DFT results

Formula; Space group; System; experiment; Functional; Result
AlTaO4; C2/m; -; -; HSE06; computed smallest direct band-gap energy E_g,dir 6.11 eV
CdSb2Br2; R-3m; no spin; -; rev-vdW-DF2; computed smallest direct band-gap energy E_g,dir 0.41 eV
monoclinic CsVB2O6; Cc; -; -; HSE06; computed smallest direct band-gap energy E_g,dir 4.14 eV
orthorhombic AlSeCl; Pnma; -; -; HSE06; computed smallest direct band-gap energy E_g,dir 4.74 eV
RbTlI3Br; I4mm; -; -; HSE06; computed smallest direct band-gap energy E_g,dir 2.61 eV
monoclinic Ca(N3)Cl; P2_1/m; -; -; HSE06; computed smallest direct band-gap energy E_g,dir 5.58 eV
orthorhombic NaZrNSe; Pmmn; -; -; HSE06; computed smallest direct band-gap energy E_g,dir 2.04 eV
triclinic Si2B3O4N3; P1; without spin polarization; -; r2SCAN; computed smallest direct band-gap energy E_g,dir 4.64 eV
monoclinic Sr2Zn2As3; C2/m; -; -; r2SCAN; computed smallest direct band-gap energy E_g,dir 0.40 eV
triclinic NaI3Br3; P1; -; -; HSE06; computed smallest direct band-gap energy E_g,dir 1.93 eV
orthorhombic yttrium sulphate; Pbcn; -; -; r2SCAN; computed smallest direct band-gap energy E_g,dir 6.53 eV
monoclinic GaAlSe3; Cc; -; -; HSE06; computed smallest direct band-gap energy E_g,dir 2.51 eV
InGaS3; R3m; -; InGaS3 (P61): band gap = 2.73 eV (imaging spectroscopic ellipsometry); HSE06; computed smallest direct band-gap energy E_g,dir 2.04 eV
AgCuBr2; P-4m2; -; -; HSE06; computed smallest direct band-gap energy E_g,dir 2.00 eV
Lu2ZnSe4; Fd-3m; -; -; HSE06; computed smallest direct band-gap energy E_g,dir 1.09 eV
defect chalcopyrite mercury indium selenide; -; -; band gap = 1.45 eV, band gap = 1.58 eV (experimental column of Table 2); HSE06; "computed smallest direct band-gap energy E_g,dir 1.45 eV; computed band gap in the presence of spin-orbit coupling 1.31 eV"